Calculated properties

Compound; Space group; Theory; Result; experiment
Ir4Ge5; No. 116; hybrid DFT (HSE06); "computed smallest direct gap 0.49 eV; computed SOC-corrected band gap 0.41 eV"; -
Bi3SbSe6; No. 160; HSE06+D3; "computed smallest direct gap 0.44 eV; ρ 7.55 g/cm³; formation energy ΔEcp relative to the most competing phases 7 meV atom⁻¹"; -
hedenbergite (FeCaSi2O6); -; r2SCAN+U; computed smallest direct gap 3.16 eV; -
Al3LuC3; No. 194; hybrid DFT (HSE06); "computed smallest direct gap 2.00 eV; computed SOC-corrected band gap 0.70 eV; ρ 5.72 g/cm³; formation energy ΔEcp relative to the most competing phases -89 meV atom⁻¹"; -
Mo3Y2O12; No. 32; hybrid DFT (HSE06); computed smallest direct gap 5.04 eV; -
BiGeTe3; No. 148; HSE06+D3; "computed smallest direct gap 0.62 eV; computed SOC-corrected band gap 0.12 eV; ρ 7.05 g/cm³; formation energy ΔEcp relative to the most competing phases -9 meV atom⁻¹"; -
AgHC2O2; P21/c; hybrid DFT (HSE06); "computed smallest direct gap 3.12 eV; computed SOC-corrected band gap 3.03 eV"; -
Ta2Ni2Mg2O9; No. 165; r2SCAN+U; "computed smallest direct gap 3.99 eV; computed SOC-corrected band gap 3.92 eV"; -
HgMgTe2; No. 122; hybrid DFT (HSE06); "computed smallest direct gap 1.56 eV; computed SOC-corrected band gap 1.27 eV"; -
Cs2Mg3SnP4; Cm; hybrid DFT (HSE06); computed smallest direct gap 0.78 eV; -
1T-ZrS2; -; hybrid DFT (HSE06); "computed smallest direct gap 2.37 eV; computed SOC-corrected band gap 1.56 eV"; band gap = 1.82 eV
W4Sr7O19; No. 12; hybrid DFT (HSE06); "computed smallest direct gap 4.31 eV; computed SOC-corrected band gap 4.25 eV; ρ 6.90 g/cm³; formation energy ΔEcp relative to the most competing phases 10 meV atom⁻¹"; -
IrSrO4; No. 15; hybrid DFT (HSE06); computed smallest direct gap 1.92 eV; -
wolframite-type ScTaO4; P2/c; hybrid DFT (HSE06); computed smallest direct gap 5.86 eV; -
InZnAsSe; No. 160; hybrid DFT (HSE06); "computed smallest direct gap 1.03 eV; computed SOC-corrected band gap 0.89 eV"; -
VBi17Y6O36; No. 1; hybrid DFT (HSE06); computed smallest direct gap 2.55 eV; -
CoGa2O4; P4122; hybrid DFT (HSE06); computed smallest direct gap 2.87 eV; -
GaZnAsS; No. 160; hybrid DFT (HSE06); "computed smallest direct gap 1.98 eV; computed SOC-corrected band gap 1.87 eV"; -
spinel Cr2CoO4; -; hybrid DFT (HSE06); computed smallest direct gap 3.85 eV; band gap = 2.5 eV (single crystal, 10 K, optical conductivity onset from reflectivity)
Al2Ca3P4; No. 15; hybrid DFT (HSE06); computed smallest direct gap 1.89 eV; -
Cu2HgSnSe2S2; C2; hybrid DFT (HSE06); "computed smallest direct gap 0.51 eV; computed SOC-corrected band gap 0.48 eV"; -
YAlO3; Pnma; hybrid DFT (HSE06); computed smallest direct gap 7.37 eV; -
YGa3N4; Cm; hybrid DFT (HSE06); "computed smallest direct gap 2.87 eV; computed SOC-corrected band gap 2.55 eV"; -
PbGeS2; No. 11; hybrid DFT (HSE06); "computed smallest direct gap 1.96 eV; computed SOC-corrected band gap 1.37 eV"; -